Computed values

Within rVV10, orthorhombic CoTeI in #59 (at 2 GPa) (remark: without LO-TO splitting) is found to have a highest phonon wavenumber at q = 0 (without LO–TO splitting) of 239 1/cm.

Within PBEsol, CoMn3Ni4 in P4/mmm (remark: not the ground state; without LO-TO splitting) is found to have a highest phonon wavenumber at q = 0 (without LO–TO splitting) of 285 1/cm.

rutile PbO2 (+0.5% biaxial strain in the (110) plane) was studied in LDA (remark: without LO-TO splitting), where its highest phonon wavenumber at q = 0 (without LO–TO splitting) equals 649 1/cm. Experiment gives unstrained PbO2 (P42/mnm) a highest zone-centre phonon of 653 cm⁻¹ (Raman).

cubic IrPdCuGa in #216 (at 5 GPa) was studied in optB88-vdW (remark: without LO-TO splitting), where its highest phonon wavenumber at q = 0 (without LO–TO splitting) equals 219 1/cm.

Within PET-OMat-S+D3(BJ) (machine-learned potential), orthorhombic Ga2BAs2Sb in #44 (remark: without LO-TO splitting) is found to have a highest phonon wavenumber at q = 0 (without LO–TO splitting) of 595 1/cm.

Within HSE06, tetragonal CaRh2GaSi in #107 (remark: without LO-TO splitting) is found to have a highest phonon wavenumber at q = 0 (without LO–TO splitting) of 374 1/cm.

rhombohedral LiIrTe2 in #166 was studied in r2SCAN (remark: without LO-TO splitting), where its highest phonon wavenumber at q = 0 (without LO–TO splitting) equals 183 1/cm.

trigonal Sn2CdS2Se in #156 was studied in PBEsol (remark: without LO-TO splitting), where its highest phonon wavenumber at q = 0 (without LO–TO splitting) equals 223 1/cm.

Within r2SCAN, rhombohedral LaPdAuZn in #160 (on the lattice of LaPdCuZn) (remark: without LO-TO splitting) is found to have a highest phonon wavenumber at q = 0 (without LO–TO splitting) of 206 1/cm.

cubic Li4Cl3Br in #221 (+2.4% biaxial strain in the (001) plane) was studied in PET-OMat-S (machine-learned potential) (remark: without LO-TO splitting), where its highest phonon wavenumber at q = 0 (without LO–TO splitting) equals 316 1/cm.

tetragonal AgCuIn2Te4 in #121 was studied in PBEsol (remark: without LO-TO splitting), where its highest phonon wavenumber at q = 0 (without LO–TO splitting) equals 176 1/cm.

Within r2SCAN, tetragonal RbMg4Sb3 in #123 (remark: without LO-TO splitting) is found to have a highest phonon wavenumber at q = 0 (without LO–TO splitting) of 278 1/cm.

Within r2SCAN, lonsdaleite-type Sn (-1% biaxial strain in the (0001) plane) (remark: without LO-TO splitting) is found to have a highest phonon wavenumber at q = 0 (without LO–TO splitting) of 196 1/cm. Measurements on Sn (β-Sn, I41/amd) find a highest zone-centre phonon of 126.6 cm⁻¹ (Γ5 mode, zero-pressure value of fit to pressure data, Raman spectroscopy).

Within r2SCAN, zincblende BN (remark: without LO-TO splitting) is found to have a highest phonon wavenumber at q = 0 (without LO–TO splitting) of 1043 1/cm. Experiment gives BN (F-43m) a highest zone-centre phonon of 1056 cm⁻¹ (zinc blende (cubic), Raman scattering).

tetragonal TiCu2Co2 in #139 was studied in PBEsol (remark: without LO-TO splitting), where its highest phonon wavenumber at q = 0 (without LO–TO splitting) equals 267 1/cm.

Within HSE06, rhombohedral Ga2CO in #166 (remark: without LO-TO splitting) is found to have a highest phonon wavenumber at q = 0 (without LO–TO splitting) of 660 1/cm.

rhombohedral Sb2Se2Te in #160 (-1% uniaxial strain along [0001]) was studied in LDA (remark: without LO-TO splitting), where its highest phonon wavenumber at q = 0 (without LO–TO splitting) equals 190 1/cm.

Within PET-OMat-S (machine-learned potential), tetragonal MgHg4Se4Te in #119 (+1.2% biaxial strain in the (001) plane) (remark: without LO-TO splitting) is found to have a highest phonon wavenumber at q = 0 (without LO–TO splitting) of 256 1/cm.

Within HISS, tetragonal SrZn2GaGe in #107 (remark: without LO-TO splitting) is found to have a highest phonon wavenumber at q = 0 (without LO–TO splitting) of 226 1/cm.

Within PBEsol, orthorhombic CdMg3TeSSe2 in #38 (remark: without LO-TO splitting) is found to have a highest phonon wavenumber at q = 0 (without LO–TO splitting) of 317 1/cm.

monoclinic Zn4SeS2Te in #8 was studied in PBEsol (remark: without LO-TO splitting), where its highest phonon wavenumber at q = 0 (without LO–TO splitting) equals 301 1/cm.

BaCd2Sb in P4mm was studied in PET-OMat-S (machine-learned potential) (remark: without LO-TO splitting), where its highest phonon wavenumber at q = 0 (without LO–TO splitting) equals 112 1/cm.

Rh2In2Sn in P-3m1 was studied in PBEsol (remark: without LO-TO splitting), where its highest phonon wavenumber at q = 0 (without LO–TO splitting) equals 200 1/cm.

Within HSE06, tetragonal SrFe2C2 in #139 (remark: without LO-TO splitting) is found to have a highest phonon wavenumber at q = 0 (without LO–TO splitting) of 613 1/cm.